Calculated properties

B2 ruthenium monoaluminide by PBEsol → lattice constant a 2.976 Å, density 8.070 g/cm³, mean distance to the nearest neighbour 2.577 Å [measured: a = 2.992 Å (diffraction), density 7.87 g/cm³ (CsCl type (B2), theoretical density)]
delta-TiH2 (Fm-3m) by r²SCAN → lattice constant a 4.409 Å, density 3.865 g/cm³, mean distance to the nearest neighbour 1.909 Å, shortest distance from Ti to another atom 1.909 Å [measured: a = 4.475 Å (cubic, 300 K), density 3.752 g/cm³ (fcc)]
hexagonal close-packed rhenium, at 7.5 GPa by PBEsol → lattice constant a 2.734 Å, lattice constant c 4.415 Å, density 21.64 g/cm³, mean distance to the nearest neighbour 2.714 Å, shortest distance from Re to its first shell of neighbours 2.714 Å, longest distance from Re to its first shell of neighbours 2.734 Å [measured: Re (P63/mmc) at ambient pressure: a = 2.76, c = 4.458 Å (powder X-ray diffraction); Re (hex, P63/mmc) at ambient pressure: density 21 g/cm³]
antifluorite dipotassium sulfide by r²SCAN → lattice constant a 7.409 Å, density 1.801 g/cm³, mean distance to the nearest neighbour 3.208 Å [measured: a = 7.406 Å (cubic), density 1.8 g/cm³ (fluorite, X-ray)]
B2 HfOs by PBEsol → lattice constant a 3.219 Å, density 18.35 g/cm³, mean distance to the nearest neighbour 2.788 Å [measured: a = 3.239 Å (CsCl type)]
O3-sodium cobalt oxide (R-3m), -0.5% biaxial strain in the (0001) plane by r²SCAN → lattice constant a 2.870 Å, lattice constant c 15.50 Å, density 5.135 g/cm³, mean distance to the nearest neighbour 2.022 Å, shortest distance from O to its first shell of neighbours 1.931 Å, longest distance from O to its first shell of neighbours 1.931 Å [measured: unstrained NaCoO2 (rhombohedral layered, R-3m): a = 2.888, c = 15.599 Å (300 K, hexagonal setting, powder XRD)]
BeS2SeZn2 (P3m1), +3% biaxial strain in the (0001) plane by PBEsol → lattice constant a 3.848 Å, lattice constant c 9.056 Å, density 4.043 g/cm³, mean distance to the nearest neighbour 2.251 Å, shortest distance from Zn to its first shell of neighbours 2.312 Å, longest distance from Zn to its first shell of neighbours 2.428 Å
rutile plumbic oxide, at 3 GPa by r²SCAN → lattice constant a 4.944 Å, lattice constant c 3.408 Å, density 9.534 g/cm³, mean distance to the nearest neighbour 2.146 Å, shortest distance from Pb to its first shell of neighbours 2.146 Å, longest distance from Pb to its first shell of neighbours 2.174 Å [measured: PbO2 (P42/mnm) at ambient pressure: density 9.37 g/cm³ (298 K); PbO2 (plattnerite, P42/mnm) at ambient pressure: a = 4.941, c = 3.374 Å]
WC-type molybdenum monophosphide, at 4 GPa by PBEsol → lattice constant a 3.186 Å, lattice constant c 3.161 Å, density 7.583 g/cm³, mean distance to the nearest neighbour 2.425 Å, shortest distance from Mo to its first shell of neighbours 2.425 Å, longest distance from Mo to its first shell of neighbours 2.425 Å [measured: MoP (WC type, hexagonal, P-6m2) at ambient pressure: a = 3.23, c = 3.207 Å; MoP (hexagonal, P-6m2) at ambient pressure: density 7.34 g/cm³ (298 K)]
Li (Fm-3m) by PBEsol → lattice constant a 4.320 Å, density 0.572 g/cm³, mean distance to the nearest neighbour 3.055 Å [measured: a = 4.388 Å (γ, fcc, cold worked, below -201 C), density 0.5445 g/cm³ (ccp, 78 K)]
As2BGa (R3m), -1.5% uniaxial strain along [0001] by PBEsol → lattice constant a 3.702 Å, lattice constant c 18.20 Å, density 5.311 g/cm³, mean distance to the nearest neighbour 2.168 Å, shortest distance from B to its first shell of neighbours 2.048 Å, longest distance from B to its first shell of neighbours 2.225 Å
Mg3Sb2 (P-3m1), at 2 GPa by PBEsol → lattice constant a 4.497 Å, lattice constant c 7.080 Å, density 4.238 g/cm³, mean distance to the nearest neighbour 2.842 Å, shortest distance from Mg to its first shell of neighbours 2.794 Å, longest distance from Mg to its first shell of neighbours 3.200 Å [measured: Mg3Sb2 (P-3m1) at ambient pressure: density 4.088 g/cm³ (298 K); Mg3Sb2 (α, La2O3 type, P-3m1) at ambient pressure: a = 4.582, c = 7.243 Å]
Ba2N (dibarium nitride) (R-3m), +2% biaxial strain in the (0001) plane by PBEsol → lattice constant a 4.006 Å, lattice constant c 22.29 Å, density 4.641 g/cm³, mean distance to the nearest neighbour 2.735 Å, shortest distance from Ba to its first shell of neighbours 2.735 Å, longest distance from Ba to its first shell of neighbours 2.735 Å [measured: unstrained Ba2N (R-3m): a = 4.029, c = 22.425 Å (293 K)]
K4ZnP2 (R-3m) by PBEsol → lattice constant a 5.580 Å, lattice constant c 25.93 Å, density 2.021 g/cm³, mean distance to the nearest neighbour 2.811 Å [measured: a = 5.664, c = 26.101 Å (diffraction)]
Zr3CN2 (I4/mmm) by PBEsol → lattice constant a 3.243 Å, lattice constant c 13.82 Å, density 7.168 g/cm³, mean distance to the nearest neighbour 2.285 Å
L12 Au3Cu by PBEsol → lattice constant a 3.974 Å, density 17.31 g/cm³, mean distance to the nearest neighbour 2.810 Å [measured: a = 3.965 Å (diffraction)]
zinc-blende ZnSe, -2% uniaxial strain along [111] by PBEsol → lattice constant a 5.612 Å, density 5.426 g/cm³, mean distance to the nearest neighbour 2.420 Å, shortest distance from Se to its first shell of neighbours 2.420 Å, longest distance from Se to its first shell of neighbours 2.434 Å, mean transverse strain 0.521 % [measured: unstrained ZnSe (F-43m): density 5.26 g/cm³ (300 K); unstrained ZnSe (zinc blende, F-43m): a = 5.667 Å (300 K)]
CuAu-ordered Ga0.5Al0.5N (P-4m2) by PBEsol → lattice constant a 3.143 Å, lattice constant c 4.425 Å, density 4.738 g/cm³, mean distance to the nearest neighbour 1.909 Å
MoN2Ti (Imm2), -0.8% biaxial strain in the (001) plane by r²SCAN → lattice constant a 2.779 Å, lattice constant b 2.789 Å, lattice constant c 10.01 Å, density 7.359 g/cm³, mean distance to the nearest neighbour 2.140 Å, shortest distance from Ti to its first shell of neighbours 2.127 Å
GePtZr (F-43m) by PBEsol → lattice constant a 6.128 Å, density 10.36 g/cm³, mean distance to the nearest neighbour 2.653 Å, shortest distance from Ge to its first shell of neighbours 2.653 Å, longest distance from Ge to its first shell of neighbours 2.653 Å
Li2O (dilithium oxide) (Fm-3m) by PBEsol → lattice constant a 4.586 Å, density 2.058 g/cm³, mean distance to the nearest neighbour 1.986 Å, shortest distance from O to its first shell of neighbours 1.986 Å, longest distance from O to its first shell of neighbours 1.986 Å [measured: a = 4.61 Å (300 K, neutron diffraction), density 2013 kg/m³ (298 K)]
hafnium nickel stannide half-Heusler, at 4 GPa by PBEsol → lattice constant a 5.980 Å, density 11.05 g/cm³, mean distance to the nearest neighbour 2.590 Å, shortest distance from Hf to its first shell of neighbours 2.590 Å, longest distance from Hf to its first shell of neighbours 2.590 Å, change in volume -2.635 % [measured: HfNiSn (AgAsMg type, F-43m) at ambient pressure: density 10.5 g/cm³ (powder, X-ray density); HfNiSn (F-43m) at ambient pressure: a = 6.084 Å (diffraction)]
OsO2 (P42/mnm), at 5 GPa by PBEsol → lattice constant a 4.441 Å, lattice constant c 3.186 Å, density 11.75 g/cm³, mean distance to the nearest neighbour 1.941 Å, shortest distance from Os to its first shell of neighbours 1.941 Å, longest distance from Os to its first shell of neighbours 1.994 Å [measured: OsO2 (P42/mnm) at ambient pressure: density 11.37 g/cm³ (single crystal); OsO2 (tetragonal, P42/mnm) at ambient pressure: a = 4.51, c = 3.19 Å]
Al2CuRu (P4/mmm) by PBEsol → lattice constant a 3.039 Å, lattice constant c 5.650 Å, density 6.954 g/cm³, mean distance to the nearest neighbour 2.561 Å
SiC (P-6m2), -1.5% biaxial strain in the (0001) plane by rev-vdW-DF2 → lattice constant a 3.055 Å, lattice constant c 6.637 Å, density 2.481 g/cm³, mean distance to the nearest neighbour 1.764 Å, shortest distance from Si to its first shell of neighbours 1.764 Å, longest distance from Si to its first shell of neighbours 1.764 Å [measured: unstrained SiC (hexagonal, P63mc): density 3.21 g/cm³ (293 K)]
B2 RuTi by PBEsol → lattice constant a 3.044 Å, density 8.766 g/cm³, mean distance to the nearest neighbour 2.636 Å, mean distance from Ti to its 8 nearest neighbours 2.636 Å [measured: a = 3.06 Å (CsCl type)]
Cr3Si-type AlMo3, at 6 GPa by PBEsol → lattice constant a 4.881 Å, density 8.989 g/cm³, mean distance to the nearest neighbour 2.513 Å, shortest distance from Mo to its first shell of neighbours 2.441 Å, longest distance from Mo to its first shell of neighbours 2.989 Å, change in volume -2.361 % [measured: AlMo3 (cP8, Pm-3n) at ambient pressure: a = 4.96 Å; AlMo3 (Pm-3n) at ambient pressure: density 8.619 g/cm³ (X-ray)]
zinc-blende InP (F-43m), at 6 GPa by PBEsol → lattice constant a 5.735 Å, density 5.134 g/cm³, mean distance to the nearest neighbour 2.483 Å, shortest distance from P to its first shell of neighbours 2.483 Å, longest distance from P to its first shell of neighbours 2.483 Å, change in volume -7.287 % [measured: InP (F-43m) at ambient pressure: a = 5.87 Å (300 K), density 4.78 g/cm³ (single crystal, 298 K)]
rock-salt TiC (Fm-3m), at 3 GPa by PBEsol → lattice constant a 4.278 Å, density 5.081 g/cm³, mean distance to the nearest neighbour 2.139 Å, shortest distance from C to its first shell of neighbours 2.139 Å, longest distance from C to its first shell of neighbours 2.139 Å, change in volume -1.089 % [measured: TiC (face-centred cubic, Fm-3m) at ambient pressure: density 4.93 g/cm³ (298 K); TiC (fcc, Fm-3m) at ambient pressure: a = 4.329 Å]
zinc-blende InSb (F-43m), at 6 GPa by PBEsol → lattice constant a 6.289 Å, density 6.316 g/cm³, mean distance to the nearest neighbour 2.723 Å, shortest distance from Sb to its first shell of neighbours 2.723 Å, longest distance from Sb to its first shell of neighbours 2.723 Å, change in volume -10.31 % [measured: InSb (zinc blende, F-43m) at ambient pressure: a = 6.47 Å (principal phase of zone-levelled In-Sb-Te ingot, X-ray diffraction); InSb (zincblende, F-43m) at ambient pressure: density 5.7751 g/cm³ (300 K)]
α-gallia (R-3c), at 12 GPa by PBEsol → lattice constant a 4.935 Å, lattice constant c 13.18 Å, density 6.718 g/cm³, mean distance to the nearest neighbour 1.900 Å, shortest distance from Ga to its first shell of neighbours 1.900 Å, longest distance from Ga to its first shell of neighbours 2.048 Å [measured: Ga2O3 (alpha, R-3c) at ambient pressure: density 6.44 g/cm³; Ga2O3 (corundum, R-3c) at ambient pressure: a = 4.982, c = 13.439 Å]
hexagonal lanthanum oxysulphide by PBEsol → lattice constant a 4.016 Å, lattice constant c 6.872 Å, density 5.916 g/cm³, mean distance to the nearest neighbour 2.520 Å, shortest distance from La to its first shell of neighbours 2.397 Å, longest distance from La to its first shell of neighbours 2.403 Å [measured: a = 4.051, c = 6.943 Å (A-type rare earth oxide), density 5.77 g/cm³]